| Formula | Symmetry | Case | measured | Method | Remark | Result |
|---|---|---|---|---|---|---|
| Na2LiRhH6 | #164 | - | - | DFT-r2SCAN | - | ratio of bulk to shear moduli (K/G) 1.46; vl 4.14 km s⁻¹; transverse wave speed cT 2.48 km s⁻¹; average sound speed v_avg 2.74 km s⁻¹; Debye temp. 362 K; κph,min 0.99 W/mK |
| Ca4RuZn | C2/c | - | - | DFT-r2SCAN | - | computed VBM–CBM gap 0.00 eV |
| SmCuGa3 | #107 | - | - | DFT-r2SCAN | - | N_5d(EF) of Sm in states/(eV·Sm atom) 0.47; N_3d(EF) of Cu in states/(eV·Cu atom) 0.068; N_4s(EF) of Ga in states/(eV·Ga atom) 0.027; N_4p(EF) of Ga in states/(eV·Ga atom) 0.18 |
| ZnInON | #26 | - | - | r²SCAN shifted to the HSE06 gap | - | long-wavelength refractive index 2.38; electronic dielectric constant 5.68; refractive index at 589 nm 2.44; optical anisotropy Δn in the long-wavelength limit 0.075; birefringence at 589 nm 0.019; direct absorption onset at α = 1 μm⁻¹ 1.36 eV |
| K3Cr(CN)6 | #14 | - | K3Cr(CN)6 (P-1): volume 18.93 Å³/atom (diffraction) | DFT-r2SCAN | - | V/N 19.1 Å^3/atom |
| Ti4ZnBi | #65 | - | - | DFT-r2SCAN | - | magnitude of e²qQ/h at the Bi site 49.7 MHz; highest ν_NQR(Bi) 7.75 MHz |
| CsPbSeF | R-3m | - | - | DFT-HSE06 | - | computed VBM–CBM gap 2.20 eV |
| HfCu2As2 | #164 | - | - | DFT-r2SCAN | - | elastic modulus c11 205 GPa; elastic modulus c12 83.5 GPa; elastic modulus c13 81.2 GPa; elastic modulus c33 186 GPa; elastic modulus c44 37.3 GPa; elastic modulus c14 13.3 GPa |
| C16H20Cl2N4O4 | #5 | - | - | r²SCAN+rVV10 shifted to the HSE06 gap | - | long-wavelength refractive index 1.76; electronic dielectric constant 3.09; refractive index at 589 nm 1.80; optical anisotropy Δn in the long-wavelength limit 0.349; birefringence at 589 nm 0.405; Abbe value 22 |
| HfCo4Ir | #216 | 193Ir Mössbauer spectrum | - | DFT-r2SCAN | - | δIS (Ir, rel. to Ir metal) 0.25 mm/s; electric quadrupole splitting at the iridium nucleus 0.00 mm/s |
| Rh5Zn2Sn | #139 | - | - | DFT-r2SCAN | - | Sn 5p PDOS per atom integrated over occupied states 2.5; Sn 5p-band center vs. EF (occupied states) -4.21 eV |
| KEuI3 | #63 | - | - | DFT-HSE06 | - | computed lowest direct bandgap 3.12 eV; computed E_gap with SO coupling 2.83 eV |
| C14 TiZn2 | P63/mmc | - | - | DFT-r2SCAN | - | maximum ρλ over the transport axes 20.1 ×10⁻¹⁶ Ω m²; current spin polarization -5 % |
| KCe3Br8 | #12 | - | - | r²SCAN+U | - | density of states effective mass for electrons 12 m_e; conduction band effective density of states Nc at room temperature 1e+21 cm^-3; energy of the next same-spin conduction band above the lowest conduction band 0.00 eV; opposite-spin CB edge relative to the overall CB minimum 0.47 eV; effective mass of a hole (m*h) 22 m_e; hole DOS mass mdh 9.0 m_e |
| Cs2U2W2O13 | P-1 | - | - | DFT-r2SCAN | - | Cs 5p PDOS per atom integrated over occupied states 6.0; centre of gravity of the occupied Cs 5p states with respect to the top of the valence band -5.99 eV; U 6d PDOS per atom integrated over occupied states 1.7; centre of gravity of the occupied U 6d states with respect to the top of the valence band -3.15 eV; U 5f PDOS per atom integrated over occupied states 2.6; centre of gravity of the occupied U 5f states with respect to the top of the valence band -1.58 eV |
| Ba2PdScO6 | #225 | - | - | DFT-r2SCAN | - | average Ba Bader charge 1.59 e; average Pd Bader charge 1.63 e; average Sc Bader charge 2.07 e; average O Bader charge -1.14 e |
| Sr2MgAg3 | #69 | - | - | DFT-r2SCAN | - | interband imaginary permittivity ε″ at 3 eV 3.2; interband imaginary permittivity ε″ at 5 eV 2.8 |
| Ti5TaN6 | C2/m | - | - | DFT-r2SCAN | - | elastic modulus c44 220 GPa; elastic modulus c55 218 GPa; elastic modulus c66 190 GPa; elastic modulus c15 -43.3 GPa; elastic modulus c25 40.7 GPa; elastic modulus c35 -0.7 GPa |
| Na2MgGeO4 | #7 | - | - | DFT-r2SCAN | - | valence-band separation Ev1 − Ev2 0.00 eV |
| ordered PdSe0.5S0.5 | #115 | - | - | DFT-HSE06 | - | computed lowest direct bandgap 0.82 eV; computed E_gap with SO coupling 0.51 eV; computed smallest direct gap including spin–orbit coupling (SOC) 0.77 eV |
| PbCH5SBr3 | #6 | - | - | r²SCAN shifted to the HSE06 gap with spin–orbit coupling | - | long-wavelength refractive index 2.17; electronic dielectric constant 4.72; refractive index at 589 nm 2.42; optical anisotropy Δn in the long-wavelength limit 0.128; birefringence at 589 nm 0.176; direct absorption onset at α = 1 μm⁻¹ 1.47 eV |
| Ca3Zn2In9 | Immm | - | - | DFT-r2SCAN | - | N_3d(EF) of Ca in states/(eV·Ca atom) 0.33; N_3d(EF) of Zn in states/(eV·Zn atom) 0.009; N_5s(EF) of In in states/(eV·In atom) 0.088; N_5p(EF) of In in states/(eV·In atom) 0.27 |
| Y6Se5S | C2/m | - | - | DFT-r2SCAN | - | color coordinate L* 79; a* 0.00; b* value 34; chroma in the CIE L*a*b* colour space 34 |
| Sc6MgAg5 | #71 | - | - | DFT-r2SCAN | - | maximum ρλ over the transport axes 15.2 ×10⁻¹⁶ Ω m² |
| Ag2CdSiSe2S2 | #5 | - | - | DFT-r2SCAN | - | pressure coefficient of the band gap dE_g/dP 56.3 meV/GPa; computed band-gap deformation potential dE_g/d ln V -3.15 eV; bulk modulus under hydrostatic loading 56.0 GPa |
| Y5NbRu6 | #71 | - | - | DFT-r2SCAN | - | Y 4d PDOS per atom integrated over occupied states 2.1; Y 4d-band center vs. EF (occupied states) -1.98 eV; Nb 4d PDOS per atom integrated over occupied states 3.9; Nb 4d-band center vs. EF (occupied states) -2.52 eV; Ru 4d PDOS per atom integrated over occupied states 7.4; Ru 4d-band center vs. EF (occupied states) -1.74 eV |
| Mg2Ru5AlB2 | P4/mbm | - | - | DFT-r2SCAN | - | total magnetic moment per atom 0.30 μB per atom |
| CdO | #223 | - | CdO (Fm-3m): volume 12.95 Å³/atom (diffraction) | DFT-r2SCAN | - | V/N 20.0 Å^3/atom |
| BiCr2WO8 | Cmmm | - | - | r²SCAN+U | - | bismuth electric field gradient (Vzz) -47.0 ×10²¹ V/m²; ηQ(Bi) 0.19; magnitude of e²qQ/h at the Bi site 479 MHz; highest ν_NQR(Bi) 79.6 MHz; chromium electric field gradient (Vzz) 1.81 ×10²¹ V/m²; ηQ(Cr) 0.11 |
| LaCrFeC2 | #119 | - | - | DFT-r2SCAN | - | real part of the dielectric function at 633 nm -0.25; Im(ε) at 633 nm 17 |
| SrIrAl3 | Imma | - | - | DFT-r2SCAN | - | V/N 21.4 Å^3/atom |
| BaPd8As4 | #87 | - | - | DFT-r2SCAN | metallic, and in good metals electrons carry most of the heat | ratio of bulk to shear moduli (K/G) 4.29; vl 4.10 km s⁻¹; transverse wave speed cT 1.73 km s⁻¹; average sound speed v_avg 1.96 km s⁻¹; Debye temp. 219 K; κph,min 0.60 W/mK |